Bi2RuFeO6 (space group R3), +1.6% uniaxial strain parallel to [0001]; CHGNet 0.3.0 (machine-learned potential); atomic volume: 13.2 Å^3/atom
hexagonal-diamond Ge (space group P63/mmc), at 3 GPa; PET-MAD-S 1.6 (machine-learned potential); atomic volume: 22.0 Å^3/atom; vs experimental value: Ge (Fd-3m) at ambient pressure: volume = 22.63 Å³/atom (diffraction)
W3MoSi8 (space group C2/m), +0.75% uniaxial strain parallel to [010]; DFT (PBEsol); atomic volume: 13.4 Å^3/atom
ScAuC2 (space group P4/nmm); DFT (PBE); atomic volume: 13.4 Å^3/atom
Sr2GaTaO6 (space group I4/m); PET-OMat-S+D3(BJ) (machine-learned potential); atomic volume: 12.4 Å^3/atom; vs experimental value: volume = 12.27 Å³/atom (298 K, diffraction)
Pb5C4Ge (space group R3m); rev-vdW-DF2; atomic volume: 21.4 Å^3/atom
Ca2CrNiO6 (space group P4/mmm); PET-OMat-S (machine-learned potential); atomic volume: 11.1 Å^3/atom
Ge7Si (space group C2/m), (001) in-plane biaxial strain of +1%; DFT-LDA; atomic volume: 21.8 Å^3/atom